Simulation summary

Q: What does DFT-PBEsol give for a neutral Ta antisite on the Nb site in ordered Ta0.5Nb0.5C (R-3m) (28-atom cell)?
A: The DOS within ~0.4 eV of E_F is 0.329 states/eV per atom.

Q: What does AM05 give for HfNbTi2O8 (P422) (remark: doubtful)?
A: The DOS within ~0.4 eV of E_F is 0.318 states/eV per atom and the spin polarization around the Fermi energy is 56.66 %.

Task: estimate the MS2 result for Ti5Ge3 (P63/mcm).
Answer: DOS within ~0.4 eV of E_F 0.657 states/eV per atom

Q: What does WC give for PbTa3C2Ge2 (Cmm2) (remark: doubtful: the average over energy may be far from the value at the Fermi level itself, and can even change the other way)?
A: The DOS within ~0.4 eV of E_F is 0.555 states/eV per atom.

Q: What does DFT (LDA) give for a neutral Sc vacancy defect (site 3 of 3) in yttrium scandium nitride (YSc5N6) (P-3m1) (36-atom cell) (remark: doubtful)?
A: The DOS within ~0.4 eV of E_F is 0.285 states/eV per atom.

Task: estimate the rVV10 result for vanadium tin telluride (VSnTe4) (P2/m).
Answer: DOS within ~0.4 eV of E_F 0.753 states/eV per atom and highest spin magnetic moment among all atomic sites 1.197 Bohr magnetons

Q: What does DFT-PBE give for Sb substituting for Ge in Ti2SiGe (P2/m) (under +1.5% of biaxial strain in the (001) plane (on the ordered crystal's own axes), 1 in 6)?
A: The DOS within ~0.4 eV of E_F is 0.660 states/eV per atom.

Q: What does DFT-PBEsol give for a C atom occupying a B lattice site (site 2 of 3) in thorium titanium boride (ThTiB4) (Cmmm) (6.25% C)?
A: The DOS within ~0.4 eV of E_F is 0.281 states/eV per atom.

Q: What does DFT-PBE give for GaSb (gallium antimonide) (I-4m2)?
A: The DOS within ~0.4 eV of E_F is 0.412 states/eV per atom.

Task: estimate the DFT-PBE result for a neutral Ti vacancy defect in ordered Hf0.5Ti0.5Si (P2_1/m) (32-atom cell).
Answer: DOS within ~0.4 eV of E_F 0.442 states/eV per atom

Task: estimate the TPSS result for tantalum tungsten nitride (TaWN2) (Pmm2).
Answer: DOS within ~0.4 eV of E_F 0.391 states/eV per atom

Task: estimate the rev-vdW-DF2 result for a neutral Te vacancy defect in Hf1 Mo1 S3 Te1 (P3m1) (24-atom cell) (remark: doubtful).
Answer: DOS within ~0.4 eV of E_F 0.408 states/eV per atom

Task: estimate the DFT-r2SCAN result for ordered Sn0.25Ge0.375Si0.375 (P1).
Answer: DOS within ~0.4 eV of E_F 0.043 states/eV per atom

Task: estimate the vdW-DF-cx result for a Bi atom occupying a Hf lattice site in ordered Hf0.25Zr0.75N (Cmmm) (1 in 4).
Answer: DOS within ~0.4 eV of E_F 0.319 states/eV per atom

Q: What does DFT-r2SCAN give for a neutral Sr vacancy defect (site 2 of 2) in strontium copper iron oxide (Sr3CuFe2O6) (P4/mmm) (48-atom cell)?
A: The DOS within ~0.4 eV of E_F is 0.185 states/eV per atom, the spin polarization around the Fermi energy is -27.32 % and the highest spin magnetic moment among all atomic sites is 3.056 Bohr magnetons.

Task: estimate the SCAN result for C1 Ge1 Si2 (R3m) (under +0.5% of biaxial strain in the (0001) plane (on the ordered crystal's own axes)).
Answer: DOS within ~0.4 eV of E_F 0.169 states/eV per atom

Task: estimate the rVV10 result for C1 Ge1 Si1 (P3m1).
Answer: DOS within ~0.4 eV of E_F 0.192 states/eV per atom

Task: estimate the DFT (LDA) result for copper nickel iodide (CuNi3I8) (C2/m).
Answer: DOS within ~0.4 eV of E_F 0.835 states/eV per atom, spin polarization around the Fermi energy 3.49 % and highest spin magnetic moment among all atomic sites 1.010 Bohr magnetons

Task: estimate the DFT (LDA) result for niobium titanium oxide (NbTi3O8) (Cmmm).
Answer: DOS within ~0.4 eV of E_F 0.495 states/eV per atom

Task: estimate the DFT-PBE result for a neutral Ta vacancy defect in mercury tantalum oxide (HgTaO3) (Pm-3m) (40-atom cell) (remark: doubtful).
Answer: DOS within ~0.4 eV of E_F 0.110 states/eV per atom

Q: What does WC give for MnBi (manganese bismuth) (P6_3/mmc)?
A: The DOS within ~0.4 eV of E_F is 0.706 states/eV per atom, the spin polarization around the Fermi energy is -19.34 % and the highest spin magnetic moment among all atomic sites is 3.107 Bohr magnetons.
Experimentally, it has an ordered moment of 3.9 μB (for Mn, at 5 K, by neutron diffraction, on a single crystal).

Q: What does DFT-PBE give for silver lead oxide (Ag5Pb2O6) (P-31m)?
A: The DOS within ~0.4 eV of E_F is 0.117 states/eV per atom.

Q: What does DFT-PBEsol give for Mn2As (dimanganese arsenide) (P4/nmm)?
A: The DOS within ~0.4 eV of E_F is 0.728 states/eV per atom, the spin polarization around the Fermi energy is -18.56 % and the highest spin magnetic moment among all atomic sites is 2.895 Bohr magnetons.
As measured, it has an ordered moment of 3.5 μB (Cu2Sb (C38) type, for Mn, 298 K, B site, neutron diffraction).

Task: estimate the WC result for Ga substituting for Al (14-fold site) in Ni3CuAl4 (R-3m) (25% Ga).
Answer: DOS within ~0.4 eV of E_F 0.335 states/eV per atom